Computed values

formula, space group, system, functional, remark, result, experiment
lithium silver fluoride Li2AgF3, "Immm, orthorhombic", -, RPA@r2SCAN, -, ΔE_f -2.35 eV atom⁻¹, -
Hf-Rh-Cu compound Hf3Rh2Cu, "P4/mmm, tetragonal", -, r2SCAN+rVV10, -, average volume per atom 16.9 A^3/atom, -
Ge8SSe3Te4, R-3m, -, PET-MAD-S 1.6 (machine-learned potential), without LO-TO splitting, highest optical phonon frequency at Γ 176 cm-1, -
Ga2SeTe2, Cc, -, GAM, -, ΔE_f -0.39 eV atom⁻¹, -
cadmium beryllium zinc sulfide CdBeZn2S4, "R3m, rhombohedral", -, r2SCAN, -, frequency of the lowest Γ-point optical mode (negative values denote imaginary frequencies) 43.16 cm-1; 300 K lattice thermal conductivity (LTC) transverse to the c axis 7.742 W/(m K), -
NiAs-type niobium(II) sulfide, -, "+3% biaxial strain in the (10-10) plane, other dimensions held", LDA, -, frequency of the lowest Γ-point optical mode (negative values denote imaginary frequencies) 124.0 cm-1, -
lead tin oxide Pb3SnO6, "R-3, rhombohedral", -, PBEsol, -, harmonic mean of the directional hole effective masses 1.563 m0; polycrystalline shear modulus in the Voigt-Reuss-Hill approximation 50.25 GPa; E_Hill 130.0 GPa; C11 190.4 GPa; C12 97.72 GPa, -
francium palladium sulfide FrPdS2, "Cmcm, orthorhombic", -, r2SCAN, -, theoretical band gap 0.00 eV, -
Ba2ZrPbO6, I4/m, -, PBEsol, -, ΔE_f -2.59 eV atom⁻¹, -
Cr-Ru-Zn compound CrRu2Zn, "Fm-3m, cubic", at 10 GPa, r2SCAN-L, -, average volume per atom 12.6 A^3/atom, -
Sc4Se3STe2, "C2, monoclinic", -, vdW-DF3-opt1, -, average electron effective mass 0.45 m0, -
HfSnSe2Te2, P-3m1, -, r2SCAN+D3(BJ), -, electronic density of states near the Fermi level (within about 0.2 eV) 0.138 states/eV per atom, -
rubidium zinc oxide Rb2ZnO2, "Ibam, orthorhombic", on the lattice of K2ZnO2, HSE06, -, theoretical min. direct gap 4.187 eV, -
hafnium nickel germanide Hf6NiGe2, "P-62m, hexagonal", -, PBEsol, -, theoretical band gap 0.00 eV, -
lanthanum tin germanide LaSn2Ge2, "P-3m1, trigonal", on the lattice of LaGa2Ge2, HSE06, -, theoretical band gap 0.00 eV, -
barium rhodium cobalt arsenide BaRhCoAs2, "F222, orthorhombic", -, PET-OMat-S (machine-learned potential), -, maximum zone-centre vibrational frequency of the computational cell 257.3 cm-1, -
Zr-Ir-Cu-Al compound ZrIrCuAl, "F-43m, cubic", -, HSE06, -, C44 40.26 GPa; Poisson's ratio (Voigt–Reuss–Hill average) 0.406; aggregate compressional wave velocity V_P 4.738 km/s; polycrystalline transverse sound velocity 1.887 km/s; Debye temperature derived from elastic moduli 255.1 K, -
W-Co-Cu compound W2Co3Cu, "R-3m, rhombohedral", -, PBEsol+SOC, -, magnetization M 0.22 μB per atom, -
L12 InNi3, -, -1% uniaxial strain along [110], PBEsol+SOC, -, theoretical band gap 0.00 eV, "unstrained InNi3 (P63/mmc): band gap 0 eV (a metal, no gap)"
ordered Ta0.5Nb0.5Pt, "C2/m, monoclinic", -, HSE06, -, bulk modulus B 260 GPa, -
MnK2Cl4Br2, "I4/mmm, tetragonal", "+2.4% biaxial strain in the (001) plane, other dimensions held", PBEsol, -, maximum site-projected spin moment 2.832 μB; E(ε) − E(0) 2.882 meV atom⁻¹; mean in-plane stress (negative in compression) 0.694 GPa, -
SnCs2BrI3, "Immm, orthorhombic", -, DD-r2SCANH+SOC, -, theoretical min. direct gap 1.519 eV, -
ScHfB4, Immm, -, r2SCAN, -, intrinsic resistivity at 300 K 6.8 μΩ-cm, -
Hf-Ta-W-Mo compound HfTaWMo, "Pm, monoclinic", -, PBEsol, -, frequency of the lowest Γ-point optical mode (negative values denote imaginary frequencies) 113.5 cm-1; e-ph coupling constant 0.657; average distance an electron travels between collisions at room temperature 4.630 nm, -
yttrium indium selenide YInSe3, "P2_1/m, monoclinic", -, PBEsol, without LO-TO splitting, highest optical phonon frequency at Γ 247 cm-1, -
Cu2MgGeTe4, "I-42m, tetragonal", at 2 GPa, r2SCAN, -, frequency of the lowest Γ-point optical mode (negative values denote imaginary frequencies) 44.92 cm-1, -
LaYPdGa, Amm2, -, MACE-MPA-0 (machine-learned potential), doubtful: it relaxed to a cell whose proportions differ from the given one's by over 8%, polycrystalline shear modulus in the Voigt-Reuss-Hill approximation 16.46 GPa; E_Hill 44.87 GPa; Poisson's ratio (Voigt–Reuss–Hill average) 0.363; aggregate compressional wave velocity V_P 3.383 km/s; polycrystalline transverse sound velocity 1.569 km/s; Debye temperature derived from elastic moduli 179.7 K, -
Ba-La-Mn compound BaLa2Mn, "R3m, rhombohedral", -, PBEsol, -, magnetization M 0.33 μB per atom, -
CdSbS2Br, "C2/m, monoclinic", -, HSE06, -, theoretical band gap 2.30 eV, -
ordered Ba0.5Sr0.5C2, "P-1, triclinic", -, r2SCAN+D3(BJ)-ATM, doubtful: it includes the strain energy of another functional's geometry, ΔE_f -0.18 eV atom⁻¹, -
AuSbO4, "I-4, tetragonal", -, r2SCAN, -, average volume per atom 15.2 A^3/atom, -
tantalum sulfide Ta3S, "Pm-3n, cubic", -, PBEsol, -, average volume per atom 16.0 A^3/atom, -